Simulation summary

Crystal; Symmetry; Case; Theory; Remark; Volume [A^3/atom]; experimental value
MoIrNi; P21/m; -; r2SCAN; -; 13; -
Pt2Al; Pnma, #62; -1.2% biaxial strain in the (010) plane; EAM (force field); doubtful: it relaxed to a cell whose proportions differ from the given one's by over 8%; 15; -
HfSiO4; Cmmm, #65; -; SevenNet-l3i5 (machine-learned potential); -; 10; HfSiO4 (I41/amd): volume = 10.73 Å³/atom (diffraction)
HfRhP; Pnma, #62; -; r2SCAN; -; 15; -
Sn3Si3N8; C2, #5; +1% uniaxial strain along [001]; PET-OMat-S+D3(BJ) (machine-learned potential); -; 12; -
BeOsSi; I4mm, #107; -; WC; -; 11; -
Sc2SnN3; P-3m1; -; PET-OMAD-S (machine-learned potential); -; 12; -
Ba2MgHgAs4; I-4m2; -; PBEsol; -; 26; -
C2H6O6; P21/c, #14; -; HSE06+D3; -; 8; volume = 8.74 Å³/atom (100 K, diffraction)
MgCd2Zn4Te7; R3m, #160; at 2 GPa; r2SCAN; -; 30; -
V4Mo; R-3m, #166; -; r2SCAN; -; 14; -
Hf4ZrC4; I4/m; -; N12; -; 13; -
Pd2CuSn; Fm-3m, #225; at 4 GPa; PBEsol; -; 15; -
Y4Co3Zn; Pmm2, #25; +0.5% biaxial strain in the (010) plane; PBEsol; -; 20; -
PdGeS; Pca21; +0.75% biaxial strain in the (010) plane; optPBE-vdW; -; 18; -
Ti3SiB; Cmcm, #63; -; LDA; -; 13; -
Pt5PdCo6; Immm, #71; -; PBEsol; -; 13; -
CsKSeF6; P312; -; PBEsol; -; 22; -
Pd7Al; P-1, #2; -; GFN1-xTB (tight binding); -; 15; -
Na2AgTlF6; R3, #146; -2% biaxial strain in the (11-20) plane; PET-MAD-S 1.6 (machine-learned potential); -; 15; -
scheelite SrWO4; I41/a; +3% uniaxial strain along [110]; optB88-vdW; -; 15; -
zinc-blende BeSe; -; -; r2SCAN; -; 17; -
zinc-blende BeO; -; -; PET-MAD-S 1.6 (machine-learned potential); -; 7; BeO (P63mc): volume = 6.90 Å³/atom (diffraction)
Ti7Ni; Im-3m, #229; -; r2SCAN; -; 16; -
Pb4Sn3S7; Imm2, #44; -1.5% uniaxial strain along [100]; PET-OMat-S (machine-learned potential); -; 26; -
Ti4PtNiAl6; Imm2, #44; +0.5% biaxial strain in the (001) plane; PBEsol; -; 15; -
Hf6NO; P-3; -1% biaxial strain in the (0001) plane; PBEsol; -; 17; -
Co12Cu3Pd; P-6m2, #187; -; PBEsol; -; 11; -
MgTlO6Br; P312, #149; -; SCAN; -; 11; -
CdSnO2; Pmm2, #25; at 8 GPa; PET-OMat-S+D3(BJ) (machine-learned potential); -; 15; -
Ni2In-type MnNiSi; -; -; LDA; -; 11; -
B7As3Sb4; R3; -2.4% biaxial strain in the (0001) plane; PET-OMat-S (machine-learned potential); -; 16; -